rev-vdW-DF2 gives MoTiSSe3 (space group P3m1, No. 156) a density of states within about 0.2 eV of the Fermi level of 0.193 states/eV per atom.
GGA-PBE predicts that Mo2W (space group Fmmm, No. 69) (-1.5% (001) biaxial strain) has a density of states within about 0.2 eV of the Fermi level of 0.545 states/eV per atom, a mean Fermi velocity of 7.733 10⁵ m/s, an energy relative to the unstrained cell of 11.00 meV/atom and a mean in-plane stress, positive in tension of -7.467 GPa.
LDA predicts that A15 Mo3Ge (space group Pm-3n, No. 223) (at the lattice parameters of Mo3Si) has a density of states within about 0.2 eV of the Fermi level of 0.499 states/eV per atom.
LAK predicts that CuCo (space group Pmm2, No. 25) has a density of states within about 0.2 eV of the Fermi level of 0.647 states/eV per atom, a spin polarisation near the Fermi level of -58.02 % and a largest spin moment on one atom of 2.002 μB.
r2SCAN+rVV10 predicts that rock salt tantalum(IV) carbide has a density of states within about 0.2 eV of the Fermi level of 0.298 states/eV per atom and a mean Fermi velocity of 10.23 10⁵ m/s.
rVV10 gives PbSi3C2Ge2 (space group P3m1, No. 156) (under an applied pressure of 6 GPa) a density of states within about 0.2 eV of the Fermi level of 0.174 states/eV per atom.
GGA-PBEsol predicts that ThSb2 (space group P4/nmm) (+1.5% biaxial strain in the (110) plane) has a density of states within about 0.2 eV of the Fermi level of 0.398 states/eV per atom, an energy relative to the unstrained cell of 6.650 meV/atom and a mean in-plane stress, positive in tension of 2.433 GPa.
LDA predicts that CoNiIn2 (space group P4/mmm) has a density of states within about 0.2 eV of the Fermi level of 0.623 states/eV per atom, a mean Fermi velocity of 4.159 10⁵ m/s, a spin polarisation near the Fermi level of -5.37 % and a largest spin moment on one atom of 0.466 μB.
GGA-PBE predicts that an ultrathin sheet of PtTaS3Se (in-plane ε_xx = ε_yy = -2%) has a density of states within about 0.2 eV of the Fermi level of 0.589 states/eV per atom.
PW91 gives AlB2-type magnesium diboride (under an applied pressure of 3 GPa) a density of states within about 0.2 eV of the Fermi level of 0.232 states/eV per atom, a mean Fermi velocity of 8.348 10⁵ m/s, a Drude plasma energy (mean over directions) of 7.097 eV, a Drude plasma energy (in the basal plane) of 7.192 eV, a Drude plasma energy (along c) of 6.902 eV and a resistivity times mean free path, ρλ (mean over directions) of 8.950 10⁻¹⁶ Ω m². In experiments on MgB2 (P6/mmm), the plasma energy is 6.3 eV (roughly, along c, from the spectral weight below 1.7 eV, at room temperature, by ellipsometry and reflectivity, on a single crystal). In experiments on MgB2 (P6/mmm) at ambient pressure, the plasma energy is 6.3 eV (in the basal plane, 295 K, ellipsometry and reflectivity).
GGA-PBE gives Sc2MgC2 (space group P-3m1, No. 164) a density of states within about 0.2 eV of the Fermi level of 0.058 states/eV per atom.
WC gives Cu3Au-type Pt3Ge a density of states within about 0.2 eV of the Fermi level of 0.393 states/eV per atom and a mean Fermi velocity of 3.191 10⁵ m/s.
r²SCAN predicts that Nb4TaN5 (space group Cm, No. 8) (uniaxial [001] strain of -1%) has a density of states within about 0.2 eV of the Fermi level of 0.070 states/eV per atom, an energy relative to the unstrained cell of 2.280 meV/atom and a uniaxial stress, positive in tension of -6.502 GPa.
r²SCAN predicts that HfTi2 (space group C2/m) has a density of states within about 0.2 eV of the Fermi level of 0.925 states/eV per atom.
GGA-PBE predicts that AlNiPtAs (space group Pmn21, No. 31) has a density of states within about 0.2 eV of the Fermi level of 0.318 states/eV per atom.
TPSS predicts that AlHfC2 (space group P4/mmm, No. 123) has a density of states within about 0.2 eV of the Fermi level of 0.593 states/eV per atom and a mean Fermi velocity of 4.380 10⁵ m/s.